Compound & Space group & System & Method & Cell volume per atom [Å³/atom] & experimental value \\
\hline
HfZr$_{5}$C$_{6}$ & C2/m, monoclinic & - & r²SCAN & 13.0 & - \\
AuAgCl$_{6}$ & P312, trigonal & at 0.5 GPa & r²SCAN & 23.2 & - \\
WZnGa$_{2}$ & I$\bar{4}$m2, tetragonal & - & SevenNet-0 (machine-learned potential) & 14.7 & - \\
carbon dioxide & Fm$\bar{3}$m, cubic & - & LDA & 7.0 & CO2 (Pa-3): volume = 14.82 Å³/atom (150 K, diffraction) \\
Rb$_{2}$MgIBr$_{3}$ & Immm, orthorhombic & - & PBEsol & 36.7 & - \\
Sb$_{4}$S$_{2}$SeTe$_{3}$ & Imm2, orthorhombic & - & PBEsol & 27.5 & - \\
Y$_{4}$AsN$_{2}$Se & P2/m, monoclinic & - & HSE06 & 18.8 & - \\
Rh4IrPtAl6 & P4/mmm & - & PET-OMat-S (machine-learned potential) & 13.8 & - \\
LaAuZn & Pnma, orthorhombic & - & r²SCAN & 22.9 & - \\
cadmium(II) sulfide & R3m, rhombohedral & +3% [1$\bar{1}$00] uniaxial strain & PBEsol & 25.0 & unstrained CdS (F-43m): volume = 24.81 Å³/atom (diffraction) \\
Nb$_{5}$MnIr$_{4}$ & P4/mmm, tetragonal & - & PBEsol & 15.3 & - \\
Zn$_{2}$Hg$_{4}$SSe$_{5}$ & P3m1, trigonal & - & r²SCAN & 26.7 & - \\